Q: What does DFT (PBE) give for orthorhombic TiHfN (Cmmm) ((010) biaxial strain, ε = -3%)?
A: The calculated band gap is 0.00 eV.

Task: estimate the DFT (PBE) result for rock-salt TlBr.
Answer: density 6.083 g/cm³, mean distance to the nearest neighbour 3.385 Å, lattice constant a 6.771 Å and mean distance from the Br site to its 6 nearest neighbours 3.385 Å
In the lab, TlBr (Fm-3m) shows a = 6.56 Å (film). In the lab, TlBr (cubic, Pm-3m) shows a density of 7.5 g/cm³.

Task: estimate the AM05 result for Sn2SiGeO8 (Pmmm) (+1% biaxial strain in the (001) plane, other dimensions held) (remark: doubtful: the gap is so narrow that the bands may be inverted).
Answer: mean electron mass 0.16 electron masses

Q: What does PET-OMAD-S (machine-learned potential) give for rhombohedral GeSi6C7 (R3m) (uniaxial [11-20] strain of -0.5%)?
A: The energy relative to the unstrained cell is 0.372 meV/atom and the uniaxial stress, positive in tension is -2.204 GPa.

Task: estimate the MACE-MPA-0 (machine-learned potential) result for monoclinic Co3FeB4 (Cm) (remark: without LO-TO splitting).
Answer: top optical phonon 703 cm⁻¹

Task: estimate the DFT (PBEsol) result for orthorhombic Sc2PI (Fmmm) (under 3 GPa).
Answer: volume 20.6 Å³ per atom

Task: estimate the PBE+U result for orthorhombic CoPtKF5 (Imma).
Answer: volume 15.8 Å³ per atom

Task: estimate the MACE-MPA-0 (machine-learned potential) result for tetragonal BaSbPO2 (P4/mmm).
Answer: volume 19.7 Å³ per atom

Task: estimate the DFT (PBE) result for trigonal NbTaC (P-3m1) ((11-20) biaxial strain, ε = -1.5%).
Answer: strain normal to the (11-20) plane 1.040 %

Q: What does DFT (PBE) give for cubic LaB6 (Pm-3m) (remark: without LO-TO splitting)?
A: The top optical phonon is 1254 cm⁻¹.
When LaB6 (Pm-3m) is measured, the highest zone-centre phonon is 1262 cm⁻¹ (single crystal, A1g mode, highest of the Raman-active modes, Raman scattering).

Task: estimate the DFT (PBE) result for Mg4SiGe3 (Amm2).
Answer: energy of formation 0.01 eV per atom

Q: What does PBEsol+U give for tetragonal Ti2PbCaO6 (P4/mmm)?
A: The volume is 11.9 Å³ per atom.

Task: estimate the DFT (PBE) result for SrCeO3 (P3m1) (+2.4% biaxial strain in the (0001) plane, other dimensions held) (remark: without LO-TO splitting).
Answer: top optical phonon 490 cm⁻¹

Q: What does DFT (PBEsol) give for hexagonal Mo3KTe3 (P6_3/m)?
A: The volume is 26.0 Å³ per atom.

Task: estimate the LDA (VWN) result for MnFePt2 (I-4m2) (-1.5% uniaxial strain along [001], other dimensions held).
Answer: calculated band gap 0.00 eV

Task: estimate the DFT (PBEsol) result for orthorhombic Si2CN4 (Aea2) ((001) biaxial strain, ε = +1.2%).
Answer: volume 13.7 Å³ per atom

Q: What does rVV10 give for AlB2As3 (P3m1)?
A: The volume is 17.9 Å³ per atom.

Q: What does PET-OMAD-S (machine-learned potential) give for tetragonal MoW3O12 (I4mm) ((001) biaxial strain, ε = +0.5%)?
A: The volume is 14.0 Å³ per atom.

Q: What does PET-MAD-S 1.6 (machine-learned potential) give for Pb2SSe (R-3m) (-1.5% uniaxial strain along [1-100], other dimensions held)?
A: The energy relative to the unstrained cell is 1.730 meV/atom and the uniaxial stress, positive in tension is -1.329 GPa.

Q: What does DFT (PBEsol) give for tetragonal CdSrO2 (P4/mmm)?
A: The density is 6.483 g/cm³, the mean distance to the nearest neighbour is 2.445 Å, the lattice constant a is 3.486 Å, the lattice constant c is 4.890 Å and the mean distance from the Sr site to its 6 nearest neighbours is 2.458 Å.

Q: What does WC give for tetragonal Ru2SrGeO6 (P4/mmm) (under 2 GPa) (remark: doubtful)?
A: The net moment is 0.33 μB per atom.

Q: What does PET-MAD-S 1.6 (machine-learned potential) give for orthorhombic ZrSi2 (Fddd) (remark: without LO-TO splitting)?
A: The top optical phonon is 348 cm⁻¹.

Task: estimate the PBE+U result for RbCdNiF6 (Imma).
Answer: energy of formation -2.41 eV per atom

Q: What does SevenNet-l3i5 (machine-learned potential) give for trigonal Co8NbMo2Ti (P3m1)?
A: The lowest optical phonon at the zone centre (negative if imaginary) is 51.03 cm⁻¹.

Q: What does PBE0 give for SeS2 (C2) (-1% biaxial strain in the (010) plane)?
A: The calculated smallest direct gap is 3.238 eV.

Q: What does PBE+D3(BJ) give for hexagonal Ga4N3P (P-6m2)?
A: The density is 4.882 g/cm³, the mean distance to the nearest neighbour is 2.002 Å, the lattice constant a is 3.468 Å, the lattice constant c is 11.49 Å and the mean distance from the Ga site to its 3 nearest neighbours is 2.002 Å.

Q: What does GW (G0W0@PBE) give for cubic PbCsBr3 (Pm-3m) ((001) biaxial strain, ε = +0.75%)?
A: The calculated band gap is 2.24 eV.

Task: estimate the DFT (PBE) result for anti-K2NiF4-type Ca4Sb2O.
Answer: calculated band gap 0.91 eV

Task: estimate the DFT (r2SCAN) result for rhombohedral Co8Nb2TaTi (R3m) ((0001) biaxial strain, ε = -3%).
Answer: volume 11.8 Å³ per atom

Q: What does DFT (PBE) give for monoclinic Al3YO6 (C2/m) ((001) in-plane biaxial strain of -3.6%, no out-of-plane cell relaxation) (remark: doubtful)?
A: The hole mass (harmonic mean over directions) is 1.238 m_e.

Task: estimate the PET-OMat-S (machine-learned potential) result for Cu2HgSiSe4 (I-4).
Answer: elastic constant C44 31.18 GPa

Q: What does PBE+D3(BJ) give for orthorhombic ZnMgO2 (Pmn2_1) ([010] axis strained by +3%, remaining dimensions unchanged) (remark: doubtful)?
A: The hole mass (harmonic mean over directions) is 0.950 m_e.